First-principles data

r2SCAN gives the (100) surface of Hf3Si2 [P4/mbm] (10.5 Å film) a specific surface energy of 2.52 J/m^2. vdW-DF-cx gives a (110)-oriented Pb₂SSe surface [P4mm] (d_slab = 18.4 Å) (remark: doubtful: it includes the strain energy of another functional's geometry) a specific surface energy of 0.39 J/m^2. vdW-DF-C09 gives a (100)-oriented PtNiGe surface [Pmmn] (d_slab = 4.2 Å) (remark: doubtful: it includes the strain energy of another functional's geometry) a specific surface energy of 1.88 J/m^2. vdW-DF2 gives a (100)-oriented IrPtGeSi surface [Pmn2₁] (d_slab = 5.4 Å) (remark: doubtful: it includes the strain energy of another functional's geometry) a specific surface energy of 1.21 J/m^2. LDA predicts that the (11-20) surface of Al2GaP2As [P3m1] (7.8 Å film) has a specific surface energy of 0.96 J/m^2. PBE predicts that a (100)-oriented Si₃CGe₂ surface [I4̄m2] (d_slab = 7.2 Å) (remark: doubtful: it includes the strain energy of another functional's geometry) has a specific surface energy of 0.85 J/m^2. LDA predicts that a (100)-oriented In₂GaAl₂Sb₅ surface [Imm2] (d_slab = 6.8 Å) (remark: doubtful: it includes the strain energy of another functional's geometry) has a specific surface energy of 0.62 J/m^2. LDA gives a (001)-oriented bcc Fe surface [Im3̄m] (d_slab = 5.7 Å) (remark: doubtful: it includes the strain energy of another functional's geometry) a specific surface energy of 3.62 J/m^2. When Fe (Im-3m) is measured, the mean surface energy is 2.475 J/m² (extrapolated to 0 K, from the liquid's surface tension).